DFT (PBEsol) gives ZrCoH3 (zirconium cobalt trihydride) (space group Cmcm) a lattice constant a of 3.519 Å, a lattice constant b of 10.26 Å, a lattice constant c of 4.231 Å, a density of 6.662 g/cm³, a mean distance to the nearest neighbour of 1.729 Å and a shortest distance between two atoms of 1.593 Å. In the lab, it shows a = 3.527, b = 10.463, c = 4.343 Å (powder, 298 K, diffraction, on the paper's own axes) and a density of 6.5 g/cm³.

DFT (PBEsol) gives Zr3CN2 (space group P-3m1) a lattice constant a of 3.252 Å, a lattice constant c of 7.938 Å, a density of 7.165 g/cm³, a mean distance to the nearest neighbour of 2.282 Å and a shortest distance between two atoms of 2.273 Å.

DFT (PBE) gives Ge-site Ag (AgGe) in rutile germanium oxide (under -2% of biaxial strain in the (001) plane, 1 in 8) a lattice constant a of 4.396 Å, a lattice constant c of 3.011 Å, a mean distance from the doped site to its 6 nearest neighbours of 2.026 Å and a change in volume per atom of 2.081 %.

DFT (PBEsol) gives Al-site Si (SiAl) (site 3 of 5) in GaAl5As4Sb2 (space group P1) (1 in 10) a lattice constant a of 4.144 Å, a lattice constant b of 7.161 Å, a lattice constant c of 10.84 Å, a mean distance from the doped site to its 4 nearest neighbours of 2.455 Å and a change in volume per atom of -0.289 %.

r2SCAN meta-GGA predicts that orthorhombic Ag2SO4 (space group Fddd) has a lattice constant a of 5.560 Å, a lattice constant b of 10.97 Å, a lattice constant c of 12.52 Å, a density of 5.424 g/cm³, a mean distance to the nearest neighbour of 1.733 Å and a shortest distance between two atoms of 1.484 Å. In the lab, it shows a = 5.82 Å (oF56, on the paper's own axes) and a density of 5.45 g/cm³ (orthorhombic).

DFT (PBEsol) gives Au4Pd2InBi (space group P4/mmm) a lattice constant a of 4.075 Å, a lattice constant c of 4.319 Å, a density of 15.33 g/cm³, a mean distance to the nearest neighbour of 2.846 Å, a mean distance from In to its 12 nearest neighbours of 2.917 Å and a mean distance from Bi to its 12 nearest neighbours of 2.963 Å.

r2SCAN meta-GGA gives Ga-site Zn (ZnGa) in Ti2Ga (space group P63/mmc) (1 in 12) a lattice constant a of 4.502 Å, a lattice constant c of 5.455 Å, a mean distance from the doped site to its 11 nearest neighbours of 2.809 Å and a change in volume per atom of 0.000 %.

DFT (PBE) predicts that ordered TiGe0.5Si1.5 (space group C2) has a lattice constant a of 4.871 Å, a lattice constant b of 8.364 Å, a lattice constant c of 4.952 Å and a β of the conventional cell of 119.4 °.

DFT (PBEsol) gives KNi2Se2 (space group I4/mmm) a lattice constant a of 3.880 Å, a lattice constant c of 12.79 Å, a density of 5.426 g/cm³, a mean distance to the nearest neighbour of 2.542 Å and a shortest distance between two atoms of 2.346 Å. In the lab, it shows a = 3.904, c = 13.443 Å (diffraction).

DFT (PBE) predicts that MgMnGe (space group P4/nmm) has a lattice constant a of 3.888 Å, a lattice constant c of 6.512 Å, a density of 5.125 g/cm³, a mean distance to the nearest neighbour of 2.594 Å and a shortest distance between two atoms of 2.489 Å. Experimentally, it has a = 3.963, c = 6.55 Å (diffraction).

DFT-LDA gives ordered Ga0.8Al0.2P (space group R3m) a lattice constant a of 3.823 Å, a lattice constant c of 46.80 Å, a density of 3.876 g/cm³, a mean distance to the nearest neighbour of 2.338 Å and a shortest distance between two atoms of 2.335 Å.

DFT (PBEsol) gives Pb substituting for Al (site 1 of 4) in GaAl7N8 (space group Cmmm) (1 in 14) a lattice constant a of 5.873 Å, a lattice constant b of 8.321 Å, a lattice constant c of 5.864 Å, a mean distance from the doped site to its 6 nearest neighbours of 2.264 Å and a change in volume per atom of 6.325 %.

DFT (PBEsol) gives CaPd2Si2 (space group I4/mmm) a lattice constant a of 4.160 Å and a lattice constant c of 9.862 Å. When it is measured, a = 4.22, c = 9.77 Å.

DFT-LDA predicts that In4GaAlAs6 (space group P3m1) has a lattice constant a of 4.164 Å and a lattice constant c of 20.44 Å.

DFT (PBEsol) predicts that InGaAl2P4 (space group Pm) has a lattice constant a of 6.456 Å, a lattice constant b of 3.921 Å and a lattice constant c of 6.794 Å.

r2SCAN meta-GGA predicts that B1 barium sulphide has a lattice constant a of 6.422 Å. Experimentally, BaS (Fm-3m) has a = 6.37 Å (face-centered cubic).

DFT (PBE) gives HgMnO3 (space group Pm-3m) a lattice constant a of 3.802 Å, a density of 9.171 g/cm³, a mean distance to the nearest neighbour of 2.058 Å and a mean distance from Mn to its 6 nearest neighbours of 1.901 Å.

DFT (PBE) predicts that TiC (space group P63/mmc) has a lattice constant a of 3.615 Å, a lattice constant c of 4.292 Å, a density of 4.095 g/cm³, a mean distance to the nearest neighbour of 2.087 Å and a shortest distance between two atoms of 2.087 Å. Experiment gives TiC (P63/mmc) a = 3.06 Å (hexagonal martensite, deformation-induced martensite). Experiment gives TiC (NaCl type, Fm-3m) a density of 4.938 g/cm³ (X-ray density).

DFT (PBEsol) predicts that Si-site Al (AlSi) in zinc blende Si0.5Ge0.5 (space group F-43m) (1 in 16) has a lattice constant a of 5.568 Å, a mean distance from the doped site to its 4 nearest neighbours of 2.454 Å and a change in volume per atom of 0.625 %.

r2SCAN meta-GGA predicts that Au substituting for Ag (next to 12 Ag) in Ag3Al4 (space group I4/mmm) (1 in 15) has a lattice constant a of 2.857 Å, a lattice constant c of 28.22 Å, a mean distance from the doped site to its 12 nearest neighbours of 2.917 Å and a change in volume per atom of 0.028 %.

DFT (PBEsol) predicts that FeCo2Ni (space group I-4m2) has a lattice constant a of 3.490 Å, a lattice constant c of 6.939 Å, a density of 9.135 g/cm³, a mean distance to the nearest neighbour of 2.460 Å and a shortest distance between two atoms of 2.460 Å.

DFT (PBE) predicts that ScAl2P3 (space group P-6m2) has a lattice constant a of 3.627 Å and a lattice constant c of 9.037 Å.

DFT (PBEsol) gives SrLa (space group P-6m2) a lattice constant a of 3.853 Å, a lattice constant c of 6.438 Å, a density of 4.544 g/cm³, a mean distance to the nearest neighbour of 3.853 Å and a shortest distance between two atoms of 3.853 Å.

DFT (PBEsol) predicts that Ag3Cu3Sn2 (space group Pm) has a lattice constant a of 4.843 Å, a lattice constant b of 4.448 Å, a lattice constant c of 5.984 Å and a β of the conventional cell of 91.23 °.

PBE+D3(BJ) gives NbMoS2Se2 (space group P-6m2) a lattice constant a of 3.287 Å and a lattice constant c of 12.20 Å.

DFT (PBEsol) gives TiAg3 (space group Pm-3m) a lattice constant a of 4.080 Å.

DFT (PBEsol) predicts that Hg-site Al (AlHg) in Cs2HgS2 (space group P21/c) (1 in 6) has a lattice constant a of 4.516 Å, a lattice constant b of 10.14 Å, a lattice constant c of 7.896 Å, a mean distance from the doped site to its 2 nearest neighbours of 2.157 Å and a change in volume per atom of 0.009 %.

r2SCAN meta-GGA gives Pt-site Zn (ZnPt) (site 2 of 2) in TaPt3 (space group Pmmn) (8.33% Zn) a lattice constant a of 4.624 Å, a lattice constant b of 5.566 Å, a lattice constant c of 4.843 Å, a mean distance from the doped site to its 12 nearest neighbours of 2.788 Å and a change in volume per atom of -0.407 %.

r2SCAN meta-GGA predicts that Ga-site Zn (ZnGa) in KGaF4 (potassium tetrafluorogallate) (space group I-4m2) (1 in 5) has a lattice constant a of 7.411 Å, a lattice constant c of 3.435 Å, a mean distance from the doped site to its 4 nearest neighbours of 1.827 Å and a change in volume per atom of 0.826 %.

r2SCAN meta-GGA gives Ga2BiSe4 (space group P4/nnc) a lattice constant a of 7.872 Å and a lattice constant c of 12.64 Å.

r2SCAN meta-GGA gives ZrTi3Si8 (space group Amm2) a lattice constant a of 7.177 Å, a lattice constant b of 3.574 Å and a lattice constant c of 13.89 Å.

DFT (PBE) predicts that Al2O3 (aluminium oxide) (space group R3m) has a lattice constant a of 3.035 Å and a lattice constant c of 17.50 Å.